DFT results

r²SCAN+rVV10 predicts that Sr<sub>2</sub>MgO<sub>2</sub>Br<sub>2</sub> (I4/mmm) has an energy of formation of -2.8 eV/atom.
hybrid DFT (HSE06) gives Rb<sub>2</sub>Al<sub>2</sub>Se<sub>3</sub>S (P-1) a theoretical least direct gap of 3.85 eV.
r²SCAN+D3 predicts that TeSe<sub>2</sub> (P2) has a volume of 31 Å³/atom.
DFT (r2SCAN) predicts that Ca2Tb3Si3 (P63/mcm) has a volume of 26 Å³/atom.
DFT (r2SCAN) predicts that HoOsGa<sub>3</sub> (Pm-3m) has a volume of 17 Å³/atom.
DFT (r2SCAN) predicts that NbRhPd<sub>2</sub> (P4/mmm) has an energy of formation of -0.4 eV/atom.
DFT (r2SCAN) gives Cs<sub>2</sub>PdBi<sub>2</sub> (Cmcm) an energy of formation of -0.5 eV/atom.
PBEsol against the same mixture predicts that ordered Cs<sub>0.2</sub>Rb<sub>0.8</sub>F (C2/m) (compare: mixture) has an energy in PBEsol above the mixture of its competing phases of 37 meV per atom.
DFT (PBE) gives TaFeAs (Pnma) a shear modulus of 102.3 GPa and a Young's modulus of 267 GPa.
DFT (r2SCAN) predicts that ScCoSi (P-62m) has a bulk modulus of 148 GPa.
hybrid DFT (HSE06) gives defect chalcopyrite HgIn2Te4 (I-4) a theoretical band gap of 1.3 eV. Measurements on HgIn2Te4 (I-4) find a band gap of 0.86 eV.
DFT (r2SCAN) gives KFeHgAs (P4/nmm) a largest atomic moment of 2.97 μB, a magnetisation of 0.00 T, a size of the spin polarisation at Fermi level of 0.0 % and a lead of parallel spins over the best other order of -267 meV per magnetic atom.
DFT (r2SCAN) gives SrCu<sub>2</sub>B<sub>2</sub>C (I4/mmm) a volume of 12 Å³/atom.
r²SCAN+U predicts that Li<sub>9</sub>Fe<sub>5</sub>O<sub>14</sub> (P-1) has a volume of 9 Å³/atom.
r²SCAN+rVV10 gives Ca<sub>2</sub>PbCl<sub>6</sub> (P-62m) a net moment of 0.0 μB/atom.
DFT (r2SCAN) predicts that LuHfTaB6 (P6/mmm) has a shear modulus of 245 GPa and a Young's modulus of 555 GPa.